Crystal; Symmetry; measured; Functional; Remark; Result
V2MoZn; P4/nmm, #129; -; MACE-MPA-0 (machine-learned potential); -; "stiffness matrix element C44 30.72 GPa; Voigt-Reuss-Hill Poisson ratio ν_VRH 0.379; longitudinal wave velocity of the polycrystalline aggregate 5.552 km/s; polycrystalline shear wave velocity 2.452 km/s; Debye characteristic temperature from elastic data 339.2 K"
LaNiP; I41md; -; HSE06; -; "stiffness matrix element C44 50.81 GPa; Voigt-Reuss-Hill Poisson ratio ν_VRH 0.284; longitudinal wave velocity of the polycrystalline aggregate 5.342 km/s; polycrystalline shear wave velocity 2.933 km/s; Debye characteristic temperature from elastic data 365.3 K"
Pb3CdTe4; P4/mmm; -; GFN1-xTB (tight binding); -; "stiffness matrix element C44 12.57 GPa; Voigt-Reuss-Hill Poisson ratio ν_VRH 0.305; longitudinal wave velocity of the polycrystalline aggregate 3.885 km/s; polycrystalline shear wave velocity 2.059 km/s; Debye characteristic temperature from elastic data 220.8 K"
Sc2CuAl3; R-3m, #166; -; MACE-MPA-0 (machine-learned potential); -; "stiffness matrix element C44 63.61 GPa; Voigt-Reuss-Hill Poisson ratio ν_VRH 0.228; longitudinal wave velocity of the polycrystalline aggregate 7.103 km/s; polycrystalline shear wave velocity 4.216 km/s; Debye characteristic temperature from elastic data 536.9 K"
MgAl2Se4; I-42m, #121; -; PET-OMAD-S (machine-learned potential); -; "stiffness matrix element C44 20.21 GPa; Voigt-Reuss-Hill Poisson ratio ν_VRH 0.293; longitudinal wave velocity of the polycrystalline aggregate 4.065 km/s; polycrystalline shear wave velocity 2.200 km/s; Debye characteristic temperature from elastic data 251.2 K"
hexagonal TiB2; -; C44 250 GPa (hexagonal, single crystal, 298 K), Poisson's ratio 0.11 (polycrystal), longitudinal speed of sound 11.3 km/s (ceramic, elastic shock wave velocity), transverse speed of sound 7300 m/s (ceramic, about 1% porous, ultrasonic), Debye temperature 842 K; PET-OMAD-S (machine-learned potential); -; "stiffness matrix element C44 238.8 GPa; highest Gamma-point phonon wavenumber of the calculated cell 886.1 cm-1; Voigt-Reuss-Hill Poisson ratio ν_VRH 0.118; longitudinal wave velocity of the polycrystalline aggregate 11.17 km/s; polycrystalline shear wave velocity 7.353 km/s; Debye characteristic temperature from elastic data 1180 K"
Mg2Hg4Se5Te; P3m1, #156; -; PBEsol; -; "stiffness matrix element C44 11.13 GPa; Voigt-Reuss-Hill Poisson ratio ν_VRH 0.372; longitudinal wave velocity of the polycrystalline aggregate 3.134 km/s; polycrystalline shear wave velocity 1.413 km/s; Debye characteristic temperature from elastic data 154.5 K"
Hf4N2AsSb; P-6m2, #187; -; SevenNet-l3i5 (machine-learned potential); doubtful: it relaxed to a cell whose proportions differ from the given one's by over 8%; "stiffness matrix element C44 50.03 GPa; Voigt-Reuss-Hill Poisson ratio ν_VRH 0.360; longitudinal wave velocity of the polycrystalline aggregate 4.414 km/s; polycrystalline shear wave velocity 2.064 km/s; Debye characteristic temperature from elastic data 274.3 K"
K4SSe; R-3m, #166; -; PET-OMAD-S (machine-learned potential); -; "stiffness matrix element C44 10.54 GPa; Voigt-Reuss-Hill Poisson ratio ν_VRH 0.272; longitudinal wave velocity of the polycrystalline aggregate 3.807 km/s; polycrystalline shear wave velocity 2.130 km/s; Debye characteristic temperature from elastic data 216.2 K"
SrPtGa; P-6m2, #187; -; PET-OMAD-S (machine-learned potential); -; "stiffness matrix element C44 22.09 GPa; Voigt-Reuss-Hill Poisson ratio ν_VRH 0.360; longitudinal wave velocity of the polycrystalline aggregate 3.330 km/s; polycrystalline shear wave velocity 1.558 km/s; Debye characteristic temperature from elastic data 182.0 K"
AgGaGeSe4; I-4, #82; -; PET-OMat-S (machine-learned potential); -; "stiffness matrix element C44 24.10 GPa; Voigt-Reuss-Hill Poisson ratio ν_VRH 0.256; longitudinal wave velocity of the polycrystalline aggregate 3.217 km/s; polycrystalline shear wave velocity 1.844 km/s; Debye characteristic temperature from elastic data 204.7 K"
HfPdCuSn; F-43m, #216; -; PBEsol; -; "stiffness matrix element C44 64.95 GPa; Voigt-Reuss-Hill Poisson ratio ν_VRH 0.401"